{"compound": "Ge3Si2C", "space_group": "P3m1", "method": "DFT-LDA", "remark": "without LO-TO splitting", "highest zone-center phonon frequency [cm-1]": 762}
{"compound": "TaMo5 intermetallic", "space_group": "No. 65", "method": "DFT (r2SCAN)", "remark": "without LO-TO splitting", "highest zone-center phonon frequency [cm-1]": 260}
{"compound": "lithium oxide", "space_group": "No. 136", "method": "DFT (PBEsol)", "remark": "without LO-TO splitting", "highest zone-center phonon frequency [cm-1]": 692, "experiment": "Li2O (antifluorite, Fm-3m): highest zone-centre phonon 520 cm⁻¹ (powder, Raman spectroscopy)"}
{"compound": "BaSrZn2SiAl", "space_group": "No. 156", "method": "PET-MAD-S 1.6 (machine-learned potential)", "remark": "without LO-TO splitting", "highest zone-center phonon frequency [cm-1]": 254}
{"compound": "CoPS4", "space_group": "No. 12", "method": "r2SCAN+rVV10", "remark": "without LO-TO splitting", "highest zone-center phonon frequency [cm-1]": 493}
{"compound": "HgHBr", "space_group": "P1", "method": "PET-OMAD-S+D3(BJ) (machine-learned potential)", "remark": "without LO-TO splitting", "highest zone-center phonon frequency [cm-1]": 4054}
{"compound": "Ir2Rh3Al5", "space_group": "P4/mmm", "method": "MACE-MPA-0 (machine-learned potential)", "remark": "without LO-TO splitting", "highest zone-center phonon frequency [cm-1]": 381}
{"compound": "CuAl intermetallic", "space_group": "No. 191", "method": "DFT (PBEsol)", "remark": "without LO-TO splitting", "highest zone-center phonon frequency [cm-1]": 358}